{"compound": "monoclinic GaCuI4", "space_group": "P2/m", "system": "at 6 GPa", "method": "r2SCAN+D3(BJ)", "average volume per atom [Å3/atom]": 26, "lab value": "GaCuI4 (I-4) at ambient pressure: volume 35.91 Å³/atom (diffraction)"}
{"compound": "hexagonal Y2BeP2S", "space_group": "P-6m2", "method": "PBE0@PBE", "calculated Eg [eV]": 2.5}
{"compound": "trigonal Ge7SiC8", "space_group": "P3m1", "system": "-1.6% biaxial strain parallel to (0001)", "method": "rev-vdW-DF2", "calculated Eg [eV]": 0.0}
{"compound": "beta-Ge3N4", "space_group": "P63/m", "method": "SevenNet-0 (machine-learned potential)", "enthalpy of formation [eV per atom]": -0.1, "lab value": "Ge3N4 (phase not stated): formation enthalpy -65.3 kJ/mol (298 K)"}
{"compound": "tetragonal PbSiO4", "space_group": "I-4", "method": "GLLB-SC", "remark": "doubtful", "directionally averaged hole effective mass (harmonic mean) [m_0]": 3.791}
{"compound": "La2CoSiO6", "space_group": "P4/mmm", "method": "PET-OMat-S (machine-learned potential)", "modulus of rigidity (Hill average) [GPa]": 83.49, "E_VRH [GPa]": 212.1, "single-crystal elastic constant C11 [GPa]": 265.6, "single-crystal elastic constant C12 [GPa]": 79.27, "single-crystal elastic constant C13 [GPa]": 102.7, "single-crystal elastic constant C33 [GPa]": 289.6}
{"compound": "hexagonal Co14Sm3GdC6", "space_group": "P6/mmm", "method": "PBE+U", "lattice constant a [Å]": 5.019, "c-axis lattice parameter [Å]": 12.55}
{"compound": "monoclinic In3Ag2", "space_group": "C2/m", "method": "SevenNet-0 (machine-learned potential)", "enthalpy of formation [eV per atom]": 0.0}
{"compound": "rhombohedral Mn2PCl", "space_group": "R-3m", "system": "at 1.5 GPa", "method": "DFT-PBE", "calculated Eg [eV]": 0.7}
{"compound": "hexagonal MoW3Se6Te2", "space_group": "P-6m2", "method": "rev-vdW-DF2", "calculated minimum direct band gap [eV]": 0.575}
{"compound": "Cd2MoSiO6", "space_group": "Fm-3m", "method": "DFT-PBE", "electronic DOS in a window of about ±0.2 eV centered on the Fermi energy [states/eV per atom]": 0.317, "near-EF spin polarization [%]": 75.79, "maximum site-projected spin moment [μB]": 1.259}
{"compound": "R8 Ge", "space_group": "R-3", "method": "DFT-PBEsol", "Debye temperature from elastic wave velocities [K]": 328.6, "lab value": "Ge (phase not stated): Debye temperature 367 K (100 K, calorimetric)"}
{"compound": "RuMoN2", "space_group": "R-3m", "system": "at 4 GPa", "method": "r2SCAN+rVV10", "electronic DOS in a window of about ±0.2 eV centered on the Fermi energy [states/eV per atom]": 0.710, "mean magnitude of the group velocity on the Fermi surface [10⁵ m/s]": 4.512}
{"compound": "hexagonal NbTiN2", "space_group": "P-6m2", "system": "[0001] axis strained by +3%, remaining dimensions unchanged", "method": "optB88-vdW", "electronic DOS in a window of about ±0.2 eV centered on the Fermi energy [states/eV per atom]": 0.467, "mean magnitude of the group velocity on the Fermi surface [10⁵ m/s]": 3.358, "strain energy Es [meV/atom]": 17.18, "uniaxial tensile stress (negative in compression) [GPa]": 17.61}
{"compound": "NaLiB2O4", "space_group": "I-4", "method": "HSE06@PBE", "calculated minimum direct band gap [eV]": 8.585}
{"compound": "Ni2AuSn", "space_group": "Fm-3m", "method": "DFT-PBE", "average volume per atom [Å3/atom]": 15}
{"compound": "PX-phase TiPbO3", "system": "+0.75% biaxial strain parallel to (001)", "method": "DFT-PBE", "average electron effective mass [m_0]": 1.08}
{"compound": "monoclinic Sn2MgGeO4", "space_group": "Cm", "system": "at 0.5 GPa", "method": "rev-vdW-DF2", "calculated minimum direct band gap [eV]": 1.267}
{"compound": "orthorhombic TiSi2O6", "space_group": "C222", "method": "DFT-PBE", "D_calc [g/cm^3]": 2.286, "⟨dNN⟩ [Å]": 1.658, "lattice constant a [Å]": 5.200, "lattice constant b [Å]": 9.513, "c-axis lattice parameter [Å]": 5.875}
{"compound": "orthorhombic BAl3As4", "space_group": "Amm2", "system": "-1.5% biaxial strain parallel to (100)", "method": "DFT-PBEsol", "directionally averaged hole effective mass (harmonic mean) [m_0]": 0.260, "strain energy Es [meV/atom]": 5.226, "⟨σ∥⟩ (tension positive) [GPa]": -2.739}
{"compound": "Al2SeS", "system": "two-dimensional structure", "method": "DFT (LDA)", "EA [eV]": 4.2}
{"compound": "orthorhombic ReTiB", "space_group": "Fmmm", "method": "MACE-MPA-0 (machine-learned potential)", "enthalpy of formation [eV per atom]": -0.6}
{"compound": "monoclinic Al3Ga5N8", "space_group": "Cm", "system": "+2.4% (001) biaxial strain, out-of-plane dimension fixed", "method": "DFT (LDA)", "calculated Eg [eV]": 2.1}
{"compound": "Sb4Se3Te3", "system": "sheet, -1.5% biaxial strain in its plane", "method": "DFT-PBE", "⟨dNN⟩ [Å]": 2.880, "geometric thickness (center to center of the outermost atoms) [Å]": 7.716, "minimum first-shell coordination distance d_min of Te [Å]": 2.982, "maximum first-shell Te–neighbour separation r_max [Å]": 3.141}
{"compound": "orthorhombic SnSi3O8", "space_group": "Fmm2", "system": "at 2 GPa", "method": "DFT-PBE", "average electron effective mass [m_0]": 0.88}
{"compound": "trigonal Ge2SbBiS5", "space_group": "P3m1", "method": "rev-vdW-DF2", "D_calc [g/cm^3]": 5.138, "⟨dNN⟩ [Å]": 2.710, "lattice constant a [Å]": 3.909, "c-axis lattice parameter [Å]": 15.54, "average S-site bond length (first coordination sphere) [Å]": 2.773}
{"compound": "hexagonal OsNBr", "space_group": "P-6m2", "method": "DFT (LDA)", "electronic DOS in a window of about ±0.2 eV centered on the Fermi energy [states/eV per atom]": 0.747}
{"compound": "Si3GeO8", "space_group": "C2", "method": "DFT-r2SCAN", "remark": "doubtful: it includes the strain energy of another functional's geometry", "enthalpy of formation [eV per atom]": -2.6}
{"compound": "In2GaAlSb4", "space_group": "R3m", "method": "DFT-PBEsol", "D_calc [g/cm^3]": 5.312, "⟨dNN⟩ [Å]": 2.713, "lattice constant a [Å]": 4.482, "c-axis lattice parameter [Å]": 43.85, "mean distance between the antimony site and the 4 closest atoms [Å]": 2.744}
{"compound": "trigonal MoPtSe4", "space_group": "P3m1", "method": "TPSS", "remark": "doubtful", "electronic DOS in a window of about ±0.2 eV centered on the Fermi energy [states/eV per atom]": 0.227}
{"compound": "marcasite RuP2", "method": "AM05", "enthalpy of formation [eV per atom]": -0.7}
{"compound": "Fe3Co2Ni", "space_group": "P4/mmm", "method": "DFT-PBE", "average volume per atom [Å3/atom]": 12}